Simulation summary

formula; space group; case; method; remark; result; measured
La2Sn5(151) surface; Cmmm, orthorhombic; -; r2SCAN; -; workfunction 3.55 eV; -
LiSn3Se4(101) surface; I4/mmm, tetragonal; -; RPBE; -; surface energy γ 0.10 J m-2; -
CoNiPt2; P4/mmm; -; r2SCAN; -; atomic volume 13.2 Å^3/atom; -
Ti3SiC2; P6_3/mmc, hexagonal; dilute P solute; r2SCAN; -; "ΔH_sol(P on C site) 0.23 eV; ΔH_sol(P on C site) at saturation 1.86 eV; misfit volume of substitutional phosphorus on the carbon sublattice 9.5 Å³"; -
Pd2Cu3; R-3m; -; r2SCAN; -; mean E_vac for a set of vacancies 1.21 eV; -
ilmenite-type CdGeO3; -; -; r2SCAN; -; atomic volume 11.3 Å^3/atom; CdGeO3 (C2/c): volume 13.41 Å³/atom (diffraction)
HfMoSb4; Cm, monoclinic; -; r²SCAN+rVV10; -; bulk modulus 101 GPa; -
CdBe2Se3; Cmc2_1, orthorhombic; -; a search for surface states (r²SCAN); may differ on a face or cut of like energy; "calculated combined extension of occupied and unoccupied surface states into the gap 0.00 eV; calculated extension of filled surface states into the gap from the valence band edge 0.00 eV; calculated extension of empty surface states into the gap from the conduction band edge 0.00 eV"; -
Li2TmPd2; I4/mmm, tetragonal; -; r2SCAN; -; atomic volume 17.0 Å^3/atom; -
LiSr2Si3; Fddd; -; r2SCAN; -; calculated energy band gap 0.00 eV; -
Heusler ThAu2In; -; -; r2SCAN; -; net magnetic moment μ 0.00 μB/atom; -
Ba2Ga3Ge; Fmmm, orthorhombic; -; r²SCAN+rVV10; -; formation energy per atom -0.65 eV/atom; -
LaGaTeO6; P-31c, trigonal; -; r2SCAN; -; bulk modulus 146 GPa; -
calcium-ferrite-type CaGa2O4; Pnma, orthorhombic; -; an optimally tuned hybrid (PBE-based, with a spin-orbit correction); -; calculated smallest vertical gap minus fundamental gap at the optimally tuned hybrid level 0.09 eV; -
Na15Sn4(110) surface; I-43d, cubic; -; r2SCAN; on the second side of (110), with the saddle 0.58 eV below the gas; DFT-r2SCAN reaction barrier for H2O dissociation starting from the free molecule and clean surface 0.00 eV; -
ScNi3Pt4; I4/mmm, tetragonal; -; r2SCAN; -; "G-modulus 86 GPa; modulus of elasticity 228 GPa"; -
HfNb5C6; C2/m, monoclinic; nitrogen in an interstitial position (N_i); r2SCAN; -; ΔM_tot of the cell on adding one N atom 0.00 Bohr magnetons; -
ordered AgInSe1.5S0.5; C2, monoclinic; magnesium in an interstitial position (Mg_i); a hydrogen-like model (on r²SCAN+rVV10's band mass); a hydrogen-like estimate; "donor CTL below the CB minimum 0.01 eV; depth ΔE of the deepest defect level from the closer of Ec and Ev 0.05 eV"; -
CuSbS3; Pnma, orthorhombic; -; r²SCAN+rVV10; -; net magnetic moment μ 0.00 μB/atom; -
TmMnO3; P6_3cm, hexagonal; -; r2SCAN; 4f moments left out; "net magnetization per magnetic atom after relaxation of the spin directions 0.00 Bohr magnetons; magnetisation μ₀M with spins free to rotate 0.00 T"; -
Cu2GeTe2Se; Imm2, orthorhombic; -; r2SCAN; +1.22 eV on another face; oxygen adsorption energy calculated with the r²SCAN functional 1.724 eV; -
MoTeSe; Pnma; -; r²SCAN+rVV10; -; formation energy per atom -0.52 eV/atom; -
Ba2Si5N8; Pmn2_1, orthorhombic; -; r2SCAN; -; "G-modulus 109 GPa; modulus of elasticity 270 GPa"; -
InS; P6_3/mmc, hexagonal; -; r²SCAN+rVV10; -; "donor level depth EC − ED (hydrogenic model) 35.2 meV; donor Bohr radius 23.9 angstrom; total (electronic + ionic) dielectric constant ε0 for screening of a point charge 8.5"; -